PET-OMat-S (machine-learned potential) run on MoSiC2 in P3m1, trigonal, (10-10)-plane biaxial strain: +1.6% finished: volume = 12 Å³ per atom
PBEsol run on Sb (antimony) in P6_3/mmc, hexagonal finished: volume = 29 Å³ per atom [experimental value: volume = 25.11 Å³/atom (diffraction)]
PBE run on LiY2Si2 in P4/mbm, tetragonal finished: volume = 21 Å³ per atom
r2SCAN run on V5B2Si T2 phase, under uniaxial strain of +1% in the [110] direction finished: volume = 11 Å³ per atom [experimental value: unstrained V5B2Si (I4/mcm): volume = 11.38 Å³/atom (diffraction)]
PBE+D3(BJ) run on ZrWMo2S8 in Pmm2, +1% uniaxial strain along [100] finished: volume = 18 Å³ per atom
PBE run on TaNbO5 in Pmm2, orthorhombic, under uniaxial strain of -2% in the [001] direction finished: volume = 14 Å³ per atom
PBEsol run on MnFeCo6 in P4/mmm, tetragonal finished: volume = 10 Å³ per atom
Tersoff (force field) run on wurtzite gallium(III) arsenide in P6_3mc, hexagonal, under uniaxial strain of +2.4% in the [0001] direction finished: volume = 23 Å³ per atom [experimental value: unstrained GaAs (F-43m): volume = 22.59 Å³/atom (diffraction)]